Simulation summary

- CdIn₂Se₂Te₂ in C2, under uniaxial strain of +3% in the [100] direction, other dimensions fixed: DFT-LDA computed electronic band gap 0.67 eV
- t-zirconium(IV) oxide, P = 2 GPa: GLLB-SC computed electronic band gap 7.17 eV [measured: ZrO2 (tetragonal, P42/nmc) at ambient pressure: band gap = 5.8 eV]
- wurtzite indium monoarsenide, at the lattice parameters of InP: DFT-LDA computed electronic band gap 0.21 eV [measured: InAs (wurtzite, P63mc): band gap = 0.44 eV (nanostructure, 300 K, polarized photocurrent spectroscopy)]
- rocksalt sodium bromide in Fm-3m: AM05+SOC computed electronic band gap 4.07 eV [measured: band gap = 7.1 eV]
- scandium orthoniobate (ScNbO₄) in P-4m2, P = 12 GPa: HSE06 hybrid DFT computed electronic band gap 3.31 eV [measured: ScNbO4 (P2/c): optical gap = 4.8 eV (from a fit with excitons, not a Tauc plot, at room temperature, by diffuse reflectance, on a powder)]
- Li6HgO4 in P42/nmc: SCAN computed electronic band gap 2.19 eV
- CdSnS₂ in P4/nmm: RPBE computed electronic band gap 0.00 eV
- NaBiZr₂O₆ in R3: r²SCAN+rVV10 computed electronic band gap 3.66 eV
- ordered YSc₀.₅In₀.₅N₂ in R3m: HSE03 computed electronic band gap 1.62 eV
- WReS₂Se₂ in P-6m2, biaxial ε_∥ = +0.75%, (0001) plane: optB88-vdW computed electronic band gap 0.00 eV
- hexagonal cadmium monosulfide: DFT-LDA computed electronic band gap 0.90 eV [measured: band gap = 2.42 eV]
- CuBe₄As₃ in P-6m2: DFT (PBEsol) computed electronic band gap 0.00 eV